Computed values

crystal  space group  observed  method  remark  static dielectric constant
eulytite (Bi4Si3O12)  -  static permittivity = 13.7 (eulytite, single crystal, 298 K)  BLYP  -  16.0
Ca3Al2Si3O12 garnet  -  static permittivity = 7.6 (grossularite garnet)  GGA-PBE  -  9.7
rhombohedral KIO3  -  KIO3 (P1): static permittivity = 16.85 (298 K, at 2 MHz)  HSE06+D3  -  9.0
chalcopyrite ZnSiP2  -  static permittivity = 11.52 (average over crystal directions)  r2SCAN+rVV10  -  11.2
Bi3FeMo2O12  C2/c  -  r2SCAN+D3, with HSE06's ε∞  D3 may have made this false  25.2
hexagonal Be3Al2Si6O18  P6/mcc, no. 192  static permittivity = 6.75 (beryl)  BLYP  -  5.7
hexagonal perovskite Ba5Nb4O15  -  static permittivity = 38.4 (polycrystal, microwave TE011 resonance)  GGA-PBEsol  -  64.1
zinc-blende InP  -  static permittivity = 12.1 (298 K, at 1 MHz)  DFT-LDA  -  14.3